DFT results

orthorhombic MgHOF (space group Pnma), N_O, sublattice concentration 1/8 / HLE17 (remark: doubtful) / calculated largest gap near EF 2.540 eV
monoclinic HgCu₂Br₃I (space group Cm), neutral Br_I, supercell of 35 atoms / DFT-r2SCAN / calculated largest gap near EF 0.471 eV / calculated E_gap (HOMO-LUMO) 0.471 eV
tetragonal ordered Ga₀.₂₅Al₀.₇₅As₀.₅Sb₀.₅ (space group P-4m2), neutral Al_As, supercell of 32 atoms / DFT-HSE06 / calculated largest gap near EF 0.994 eV / calculated E_gap (HOMO-LUMO) 0.000 eV
tetragonal Ca₄AsBiO (space group I4mm) / DFT-HSE06 / calculated largest gap near EF 1.745 eV / calculated E_gap (HOMO-LUMO) 1.745 eV
triclinic MnLiPO₅ (space group P-1), N_P, sublattice concentration 1/4 / DFT-HSE06 / calculated largest gap near EF 2.541 eV / calculated E_gap (HOMO-LUMO) 2.541 eV / M_tot per cell 0.000 Bohr magnetons / largest local magnetic moment (spin contribution) 2.565 Bohr magnetons
LiNbO3-type ZnGeO3 (space group R3c), Se substituting for Ge, 1 in 8 / B3LYP / calculated largest gap near EF 3.323 eV / calculated E_gap (HOMO-LUMO) 3.323 eV
cubic ZrSr₆O₈ (space group Fm-3m), P_O (6-fold site), 6.25% P-doped / DFT-HSE06 / calculated largest gap near EF 2.474 eV / M_tot per cell 1 Bohr magnetons / largest local magnetic moment (spin contribution) 0.333 Bohr magnetons
HgZn3S4 (space group Pm) / DFT (LDA) / calculated largest gap near EF 0.894 eV / calculated E_gap (HOMO-LUMO) 0.894 eV
triclinic TaInOBr₄ (space group P1) / DFT-HSE06 / calculated largest gap near EF 1.424 eV / calculated E_gap (HOMO-LUMO) 1.424 eV
Hg2Zn3Se2Te3 (space group Cm), neutral Te interstitial, 30-atom cell / HISS+SOC / calculated largest gap near EF 1.239 eV / calculated E_gap (HOMO-LUMO) 1.239 eV
monoclinic TaLi₃O₄ (space group P2/c) / DD-r2SCANH / calculated largest gap near EF 7.215 eV / calculated E_gap (HOMO-LUMO) 7.215 eV; vs measured: TaLi3O4 (alloy, Fm-3m): band gap 4.65 eV
triclinic Ga₃In₃P₄As₂ (space group P1) / DFT-HSE06 / calculated largest gap near EF 0.895 eV / calculated E_gap (HOMO-LUMO) 0.895 eV
trigonal Cd₂PbSTe₂ (space group P3m1) / DD-PBE0 / calculated largest gap near EF 1.554 eV / calculated E_gap (HOMO-LUMO) 1.554 eV
triclinic In₂CuSe₃Cl (space group P1) / DFT-HSE06 / calculated largest gap near EF 1.654 eV / calculated E_gap (HOMO-LUMO) 1.654 eV
tetragonal ordered In₀.₆Al₀.₄As (space group I-4m2), neutral v_As (next to 4 In), supercell of 30 atoms / DFT-HSE06 / calculated largest gap near EF 0.610 eV / calculated E_gap (HOMO-LUMO) 0.000 eV
orthorhombic SnSr₂O₄ (space group Cmce), In_Sn, sublattice concentration 1/4 / DFT-HSE06 / calculated largest gap near EF 3.735 eV / calculated E_gap (HOMO-LUMO) 0.354 eV / M_tot per cell 1 Bohr magnetons / largest local magnetic moment (spin contribution) 0.328 Bohr magnetons; vs measured: undoped SnSr2O4 (Cmce): optical gap 4.6 eV (roughly, at an unstated temperature, by optical absorption)
calcite-type FeBO₃ (space group R-3c) / HSE03 / calculated largest gap near EF 3.239 eV / calculated E_gap (HOMO-LUMO) 3.239 eV / largest local magnetic moment (spin contribution) 4.241 Bohr magnetons; vs measured: ordered moment 4.7 μB (for Fe, at 77 K)
SO3 (space group P21/c), Cu substituting for S, 12.5% Cu / PBEsol0 / calculated largest gap near EF 3.802 eV / calculated E_gap (HOMO-LUMO) 1.848 eV / M_tot per cell 3 Bohr magnetons / largest local magnetic moment (spin contribution) 1.329 Bohr magnetons
monoclinic ordered Cd₀.₄Zn₀.₆S (space group Cm), Sb_S (next to 4 Zn), sublattice concentration 1/15 / HLE17 (remark: doubtful) / calculated largest gap near EF 1.384 eV
orthorhombic AlGa₃NAs₃ (space group Pmm2), neutral Oᵢ, supercell of 32 atoms / DFT-HSE06 / calculated largest gap near EF 0.955 eV / calculated E_gap (HOMO-LUMO) 0.955 eV
Cd3ZnS4 (space group P3m1), Cl substituting for S (site 5 of 8), 1 in 24 / DFT-r2SCAN / calculated largest gap near EF 1.386 eV / calculated E_gap (HOMO-LUMO) 0.000 eV
tetragonal AgBa₈As₅ (space group I-4) / B1WC / calculated largest gap near EF 1.670 eV / calculated E_gap (HOMO-LUMO) 1.670 eV
Cu2ZnSnS4 (space group Pmn21) / evGW0@r2SCAN (remark: doubtful) / calculated largest gap near EF 0.495 eV
YCuSe2 (space group P21/c), Sr substituting for Y, 1 in 8 / DFT-HSE06 / calculated largest gap near EF 1.796 eV / calculated E_gap (HOMO-LUMO) 0.000 eV